Simulation summary

Ga2TeSe (P3m1), ε_biax = -0.8% in the (0001) plane by HSE06@PBE -> theoretical direct band gap 1.153 eV [measured: GaTe0.5Se0.5 (alloy, monoclinic, C2/m): band gap = 1.8 eV (nanostructure, photoluminescence)]
SnZn4SSe4 (C2/m) by DFT-PBEsol -> ΔEf -0.44 eV atom⁻¹
ScInAl2N4 (P2/m) by DFT-HSE06 -> theoretical energy band gap 3.10 eV
TiTaCSi (R3m), cell parameters taken from ZrTaCSi by DFT-PBE -> mean distance to the closest neighbouring atom 2.356 angstrom, mean bond length between the Ti site and its 3 nearest neighbours 2.178 angstrom
Mn3PtTe4 (C2/m), nonmagnetic calculation by DFT (LDA) -> volume per atom 18.5 Å³ per atom
In (Im-3m) by DFT-r2SCAN -> near-Fermi-level density of states (DOS, window half-width ≈ 0.2 eV) 0.459 states/eV per atom, average Fermi velocity 15.49 10⁵ m/s, elastic tensor component C11 36.60 GPa, elastic tensor component C12 43.04 GPa, elastic tensor component C44 6.18 GPa
LaSb2 (Cmce) by DFT-PBEsol -> cell length a 6.323 angstrom, b-axis lattice constant 6.205 angstrom, lattice constant c 18.04 angstrom, ρ_calc 7.179 g cm⁻³, mean distance to the closest neighbouring atom 3.045 angstrom, distance from antimony to the closest atom in its first coordination shell 2.844 angstrom [measured: a = 6.32, b = 6.17, c = 18.57 Å (powder, 300 K, X-ray diffraction, on the paper's own axes)]
half-Heusler TmNiBi by DFT-PBEsol -> ρ_calc 11.10 g cm⁻³, mean distance to the closest neighbouring atom 2.768 angstrom, cell length a 6.393 angstrom, mean bond length between the Bi site and its 4 nearest neighbours 2.768 angstrom [measured: a = 6.371 Å (polycrystal, powder X-ray diffraction)]
HfC (P63mc), relaxed from P63mc polymorph 2 by DFT-PBE -> total energy with respect to the P63mc structure (form 1) 33.65 meV atom⁻¹
Ta2WMoSi8 (Cmm2), ε_biax = -3% in the (100) plane by MACE-MPA-0 (machine-learned potential) -> strain energy 51.84 meV atom⁻¹, avg. in-plane stress (+ = tension) -21.05 GPa
NiCu4Al7 (Pmmm) by MACE-MPA-0 (machine-learned potential) -> GH 50.86 GPa, modulus of elasticity (Hill average) 130.9 GPa
HgZnTe2 (P-4m2), -1.5% uniaxial strain along [110] by DFT-PBEsol -> volume per atom 31.0 Å³ per atom
MnHgVO4 (Cmcm) by DFT-r2SCAN -> total magnetic moment per atom 0.00 μB per atom
CdSnS2 (P4/nmm) by rSCAN (remark: doubtful: it includes the strain energy of another functional's geometry) -> ΔEf -0.38 eV atom⁻¹
In4BSb5 (Cm) by PET-OMat-S (machine-learned potential) -> bulk modulus B 43 GPa
VSnS4, nanosheet, cell parameters taken from NbSnS4 by DFT-PBEsol (remark: without LO-TO splitting) -> highest-frequency Γ mode without LO–TO splitting 322 1/cm
ScTiAl2O6 (P-3m1), on the lattice of ScYAl2O6 by rSCAN -> near-Fermi-level density of states (DOS, window half-width ≈ 0.2 eV) 0.257 states/eV per atom, degree of spin polarisation around EF 100 %, largest local magnetic moment (spin contribution) 0.894 μ_B
CsInCl4 (P42/nmc), -2.25% biaxial strain in the (001) plane by HSE06@PBE -> theoretical energy band gap 5.12 eV
IrRh2Sn (I4/mmm), +2.4% uniaxial deformation along [001] by DFT-PBE -> volume per atom 15.9 Å³ per atom
NaO (Immm) by DFT-PBE -> ρ_calc 2.350 g cm⁻³, mean distance to the closest neighbouring atom 1.962 angstrom, cell length a 3.635 angstrom, b-axis lattice constant 4.919 angstrom, lattice constant c 6.163 angstrom, mean bond length between the Na site and its 6 nearest neighbours 2.408 angstrom [measured: NaO (P-62m): density = 2.55 g/cm³ (293 K)]
CdMnSeTe (R3m), uniaxial strain ∥ [0001]: +2%, transverse dimensions constant by DFT-PBEsol (remark: not the ground state) -> total magnetic moment per atom 1.25 μB per atom
Ag6GaSn (Pmm2) by PET-MAD-S 1.6 (machine-learned potential) -> minimum optical phonon frequency ω_min at the Γ point (imaginary modes negative) 59.55 1/cm
GeSnI4, nanosheet, biaxial strain ε∥ = -0.75% by DFT-PBE -> conduction-band effective mass 0.26 m_e
WGeSi (I4mm), shear strain of +2.25% between the [100] and [001] directions by revTPSS -> near-Fermi-level density of states (DOS, window half-width ≈ 0.2 eV) 0.151 states/eV per atom, average Fermi velocity 5.048 10⁵ m/s